Computed values

HSE06@PBE predicts that FeSi-type RuSi (remark: doubtful: the step to a band edge, which was taken from another method's bands, may not hold here) has a calculated smallest valence-to-conduction band gap at the same k-point of 0.409 eV. Measurements on RuSi (P213) find a band gap of 0.31 eV (activated resistivity).
hybrid DFT (HSE06) predicts that AlNbO4 (P-421m) has a calculated smallest valence-to-conduction band gap at the same k-point of 4.281 eV.
HSE06@PBE predicts that anatase-type SnO2 (-1% uniaxial strain along [110]) has a calculated smallest valence-to-conduction band gap at the same k-point of 3.661 eV. In the lab, SnO2 (P42/mnm) shows a band gap of 3.6 eV (n-type).
HSE06@PBE predicts that WSnO4 (Pnna) (-2.4% biaxial strain in the (010) plane) has a calculated smallest valence-to-conduction band gap at the same k-point of 1.768 eV. Measurements on unstrained WSnO4 (β, cubic, P213) find a band gap of 2.6 eV.
DFT (PBEsol) gives cubic Bi2Sn2O7 (at 4.5 GPa) a calculated smallest valence-to-conduction band gap at the same k-point of 2.951 eV.
PBE+D3 predicts that Al2SSe2 (P3m1) (at 3 GPa) has a calculated smallest valence-to-conduction band gap at the same k-point of 1.265 eV.
DFT (PBE) predicts that chalcopyrite CuAlS2 (I-42d) has a calculated smallest valence-to-conduction band gap at the same k-point of 1.674 eV. Experimentally, CuAlS2 (I-42d) has a band gap of 3.49 eV (chalcopyrite, 300 K, direct, electroreflectance).
DFT (r2SCAN) gives Ba2ZrTiO6 (P4/mmm) (at 8 GPa) a calculated smallest valence-to-conduction band gap at the same k-point of 2.854 eV.
DFT (PBEsol) predicts that Cs2AgBiBr6 (Fm-3m) (-1.6% biaxial strain in the (001) plane) has a calculated smallest valence-to-conduction band gap at the same k-point of 2.186 eV. As measured, Cs2AgBiBr6 (Fm-3m) has a smallest direct gap of 2.5 eV (film, optical absorption).
PBE0@PBE gives cubic CsO4Cl (F-43m) (+2.4% biaxial strain in the (001) plane, other dimensions held) a calculated smallest valence-to-conduction band gap at the same k-point of 7.846 eV.
HSE06@PBE gives ordered KCl0.75Br0.25 (Pmmm) (+2.4% biaxial strain in the (010) plane) a calculated smallest valence-to-conduction band gap at the same k-point of 5.983 eV.
DFT (PBEsol) gives NaLiSbNbO6 (R3) a calculated smallest valence-to-conduction band gap at the same k-point of 2.894 eV.
HSE03 predicts that In2GaAlO6 (R3) (+1.5% biaxial strain in the (10-10) plane) has a calculated smallest valence-to-conduction band gap at the same k-point of 3.560 eV.
DFT (r2SCAN) gives Ta2O5 (Cm) (+1.5% shear strain between [100] and [010]) a calculated smallest valence-to-conduction band gap at the same k-point of 3.611 eV. Experiment gives unstrained Ta2O5 (Amm2) a band gap of 4.0 eV (powder, diffuse reflectance).
HSE06@PBE gives SrAl2ZrO6 (R32) a calculated smallest valence-to-conduction band gap at the same k-point of 5.500 eV.
DFT (PBE) gives Ca4CI4 (I4/mmm) (at 4.5 GPa) (remark: doubtful: the gap is so narrow that the bands may be crossed or inverted) a calculated smallest valence-to-conduction band gap at the same k-point of 0.195 eV.
DFT (PBEsol) predicts that Al2Ga2PSb3 (Amm2) (at 1.5 GPa) has a calculated smallest valence-to-conduction band gap at the same k-point of 0.204 eV.
B3LYP gives YGaAl2N4 (P3m1) a calculated smallest valence-to-conduction band gap at the same k-point of 3.738 eV.
DFT (PBEsol) predicts that BaSrHf2O6 (P4/mmm) (+6.75% shear strain between [001] and [110]) has a calculated smallest valence-to-conduction band gap at the same k-point of 3.511 eV.
DFT (PBE) gives ordered Sn0.125Si0.875C (R3m) a calculated smallest valence-to-conduction band gap at the same k-point of 2.049 eV.
DFT (r2SCAN) gives YSc2GaN4 (R3m) a calculated smallest valence-to-conduction band gap at the same k-point of 1.849 eV.
r2SCAN+rVV10 gives BaWO4 (I41/a) (at 6 GPa) a calculated smallest valence-to-conduction band gap at the same k-point of 5.264 eV.
LAK gives GeSi2O6 (C2) (+2.4% biaxial strain in the (001) plane) a calculated smallest valence-to-conduction band gap at the same k-point of 5.577 eV.
HSE06@PBE gives KTaO3 (Pm-3m) (-4.5% uniaxial strain along [111], other dimensions held) a calculated smallest valence-to-conduction band gap at the same k-point of 4.326 eV. In experiments on unstrained KTaO3 (Pm-3m), the smallest direct gap is 4.15 eV (295 K, spectroscopic ellipsometry).
DFT (PBE) gives La3LuO6 (R-3) a calculated smallest valence-to-conduction band gap at the same k-point of 3.914 eV.
DFT (PBEsol) gives low cristobalite (SiO2) a calculated smallest valence-to-conduction band gap at the same k-point of 5.510 eV. Experiment gives SiO2 (P42/mnm) an optical gap of 8.75 eV (single crystal, 290 K, optical absorption threshold).
DFT (PBE) gives PbCdSeTe (R3m) (on the lattice of PbHgSeTe) (remark: doubtful: the gap is so narrow that the bands may be crossed or inverted) a calculated smallest valence-to-conduction band gap at the same k-point of 0.810 eV.
HSE06@PBE gives zinc-blende AlAs (F-43m) (+1.5% uniaxial strain along [001]) a calculated smallest valence-to-conduction band gap at the same k-point of 2.446 eV. Measurements on unstrained AlAs (zinc blende, F-43m) find a smallest direct gap of 2.9 eV (photoresponse of surface barrier contact).
r2SCAN+D3(BJ)-ATM predicts that Sc3GaO6 (R3) (at 5 GPa) has a calculated smallest valence-to-conduction band gap at the same k-point of 4.933 eV.
HSEsol predicts that a 2D sheet of ordered Sn0.5Ge0.5S2 (+2% uniaxial strain in its plane, at right angles to a shortest lattice vector, other dimensions held) has a calculated smallest valence-to-conduction band gap at the same k-point of 1.989 eV.
HSE06@PBE gives InGaAlP3 (P3m1) (+2.25% biaxial strain in the (11-20) plane) a calculated smallest valence-to-conduction band gap at the same k-point of 1.716 eV.
GW (G₀W₀@PBE) gives 2H-WSe2 (P63/mmc) (-1.6% biaxial strain in the (0001) plane) a calculated smallest valence-to-conduction band gap at the same k-point of 2.145 eV. In experiments on WSe2 (P63/mmc), the smallest direct gap is 1.69 eV (as the energy of the A exciton, extrapolated to 0 K, by reflectance contrast spectroscopy, on a flake 20 nm thick).